Simulation summary

Crystal, Symmetry, System, Theory, Mean atomic volume [A^3/atom], experiment
2H-gold, -, -, LDA, 16.6, volume 17.77 Å³/atom (diffraction)
aluminum antimonide (AlSb), -, -, PBE, 30.4, volume 28.86 Å³/atom (diffraction)
CsCoGeO4, #33, -, PBE+U, 18.7, -
orthorhombic tridymite (silica), #20, -, r2SCAN+D3(BJ), 14.4, volume 15.08 Å³/atom (diffraction)
Pt2NBr, P-4m2, -, PET-OMAD-S (machine-learned potential), 16.2, -
SnGe4Si, #156, -, MACE-MPA-0 (machine-learned potential), 24.7, -
Lu2CdS4 thiospinel, -, (001) in-plane biaxial strain of -1.6%, r2SCAN, 24.0, unstrained Lu2CdS4 (Fd-3m): volume 23.41 Å³/atom (diffraction)
cubic perovskite KPbCl3, -, -, SevenNet-l3i5 (machine-learned potential), 37.0, -
Al-W-Mo compound AlWMo2, #10, (100) in-plane biaxial strain of -1.6%, EAM (force field), 16.1, -
ordered Hf0.5Zr0.5O2, #4, (001) in-plane biaxial strain of -1.2%, PET-OMAD-S (machine-learned potential), 10.9, -
Li2TaNbO6 (lithium tantalum niobium oxide), #146, at a pressure of 1.5 GPa, PBEsol, 10.4, -
lead zirconate (PbZrO3), #99, -, LDA, 14.1, "PbZrO3 (Pbam): volume 14.25 Å³/atom (300 K, diffraction)"
Al5GaN6 (aluminum gallium nitride), #156, -, MACE-MPA-0+D3(BJ) (machine-learned potential), 10.6, -
LaRu2P2 (lanthanum ruthenium phosphide), #139, -, PBE, 17.8, -
Fe-Co-Ni compound Fe4CoNi, #38, -, MEAM (force field), 11.6, -
LaLuO3, P3m1, -, SevenNet-l3i5 (machine-learned potential), 14.7, -
In2GaYN4 (indium gallium yttrium nitride), #6, -, MACE-MPA-0 (machine-learned potential), 15.5, -
NbSnSe2Te2, #10, -, PBE, 29.2, -
ordered WS1.5Se0.5, #8, (100) in-plane biaxial strain of -2%, GFN1-xTB (tight binding), 16.8, -
Zr3Si5C8, P3m1, +2% uniaxial strain along [0001], PBE, 12.8, -
ordered AlSe0.5S0.5, #160, (0001) in-plane biaxial strain of +2.4%, r2SCAN+rVV10, 24.1, -
Zn5S2SeTe2, #119, -, PBE, 24.4, -
RbNaO (rubidium sodium oxide), #129, -, PBE, 23.8, -
ordered CdS0.5Se0.5, #115, -, PET-MAD-S 1.6 (machine-learned potential), 27.0, -
Nb-Cr-Co compound Nb2CrCo9, #186, -, PBE, 12.2, -
ordered Sn0.4Si0.6C, #8, +1.2% uniaxial deformation along [010], PBE, 12.7, -
BaTaO3 (barium tantalum oxide), #221, -, PET-OMAD-S (machine-learned potential), 13.5, -
Ni3Cu3Sn2, P-6m2, -, PET-OMAD-S (machine-learned potential), 13.0, -
ordered In0.75Ga0.25P, #160, -, r2SCAN, 24.4, -
ordered Cd0.5Zn0.5Te, #160, -, PBEsol, 30.7, -
Ge5SiN8, Pm, +2.25% uniaxial strain along [010], PBE, 12.5, -
ordered Zr0.25Ti0.75N, #65, +1% uniaxial deformation along [100], PBE, 10.4, -